compound & symmetry & theory & remark & energy of formation [eV per atom] & experiment \\
\hline
Hf$_4$Te$_3$Se & C2, #5 & LDA & doubtful: it includes the strain energy of another functional's geometry & -0.78 & - \\
Ru$_3$Ta$_2$Zr & P4/mmm, #123 & HSE06 & doubtful: it includes the strain energy of another functional's geometry & -0.61 & - \\
PdPtCa$_2$ & P4/mmm, #123 & PBEsol & - & -0.70 & - \\
Sn$_3$S$_3$Se$_2$Te & P3m1, #156 & r²SCAN & doubtful: it includes the strain energy of another functional's geometry & -0.38 & - \\
SnCu$_2$Ni & Amm2, #38 & LDA & doubtful: it includes the strain energy of another functional's geometry & -0.03 & SnCu2Ni (alloy, Fm-3m): formation enthalpy -56.39 kJ/mol (298 K, tin solution drop calorimetry) \\
K3H3Br2ClI3 & P1 & r²SCAN & - & -1.10 & - \\
Zn5S4Se & R3m & r²SCAN+rVV10 & doubtful: it includes the strain energy of another functional's geometry & -0.96 & - \\
Pb$_3$HgSe$_4$ & P$\bar{4}$3m, #215 & HSE06 & - & -0.34 & - \\